Computed values

At the PBEsol level, β-CuPd (remark: doubtful) shows a density of states within about 0.4 eV of the Fermi level of 0.649 states/eV per atom.
At the optB88-vdW level, a neutral lutetium-site vacancy in tetragonal LuH2 (space group I4/mmm) (24-atom simulation cell, -2% equibiaxial strain parallel to (001)) shows a density of states within about 0.4 eV of the Fermi level of 0.192 states/eV per atom.
According to PBE, neutral antisite silicon on the vanadium sublattice in tetragonal ScVSi2S2 (space group P4mm) (supercell size: 24 atoms) has a density of states within about 0.4 eV of the Fermi level of 0.318 states/eV per atom.
According to revTPSS, PdPtGe (space group Pm) has a density of states within about 0.4 eV of the Fermi level of 0.225 states/eV per atom.
According to LDA, HfNbAlC (space group P-3m1) has a density of states within about 0.4 eV of the Fermi level of 0.350 states/eV per atom.
At the PBEsol level, G-phase Mn6Ni16Ge7 shows a density of states within about 0.4 eV of the Fermi level of 0.644 states/eV per atom and a largest spin moment on one atom of 3.540 μB.
At the PBEsol level, tetragonal ZrCuSiAs (space group P4/nmm) shows a density of states within about 0.4 eV of the Fermi level of 0.212 states/eV per atom.
According to r²SCAN, orthorhombic W4GeSi7 (space group Amm2) has a density of states within about 0.4 eV of the Fermi level of 0.111 states/eV per atom.
At the r²SCAN+D3(BJ) level, trigonal PtPBr (space group P3m1) shows a density of states within about 0.4 eV of the Fermi level of 0.085 states/eV per atom.
At the LDA level, neutral antisite ruthenium on the rhodium sublattice in hexagonal Ru3Rh (space group P-6m2) (supercell size: 36 atoms) shows a density of states within about 0.4 eV of the Fermi level of 0.878 states/eV per atom.
As measured, CoPt (P4/mmm) has an ordered moment of 1.7 μB (for Co, on a powder). According to PBE, fct CoPt has a density of states within about 0.4 eV of the Fermi level of 1.138 states/eV per atom, a spin polarisation near the Fermi level of -58.38 % and a largest spin moment on one atom of 1.911 μB.
Measurements on LaCrGe3 (P63/mmc) find an ordered moment of 1.22 μB (hexagonal BaNiO3-type, for Cr, neutron diffraction). At the LDA level, LaCrGe3 (space group P63/mmc) shows a density of states within about 0.4 eV of the Fermi level of 0.457 states/eV per atom, a spin polarisation near the Fermi level of -3.40 % and a largest spin moment on one atom of 1.236 μB.